Calculated properties

Within HSE06, a sheet of InTe (on the lattice of InSe) is found to have a calculated minimum direct band gap of 2.608 eV.
Within HSEsol, ordered In0.25Ga0.75Se (P3m1, #156) is found to have a calculated minimum direct band gap of 1.269 eV.
calcium lanthanum sulphide (CaLa2S4) (I-42d, #122) (-2% isotropic strain within the (001) plane) was studied in HSE06@PBE, where its calculated minimum direct band gap equals 3.019 eV. As measured, unstrained CaLa2S4 (Th3P4 type, I-43d) has a band gap of 2.7 eV (powder).
Within PBE+D3, KMgBi (P4/nmm, #129) (strained +2.25% in shear between [100] and [001]) is found to have a calculated minimum direct band gap of 0.445 eV. When unstrained KMgBi (P4/nmm) is measured, the band gap is 0.02 eV (single crystal, 5.2 K, scanning tunnelling spectroscopy).
Within HSE06@PBE, InBN2 (P3m1) (at 4 GPa) is found to have a calculated minimum direct band gap of 1.892 eV.
ScGe2SbTe5 (P3m1, #156) (+0.5% isotropic strain within the (0001) plane) was studied in PBEsol0, where its calculated minimum direct band gap equals 1.269 eV.
ordered Sn0.25Si0.75O2 (C2/m, #12) (-2% uniaxial deformation along [010]) was studied in PBE, where its calculated minimum direct band gap equals 3.330 eV.
ordered Sc0.5Ga0.5N (R-3m, #166) (cell parameters taken from ScInN2) was studied in PBE0, where its calculated minimum direct band gap equals 2.924 eV.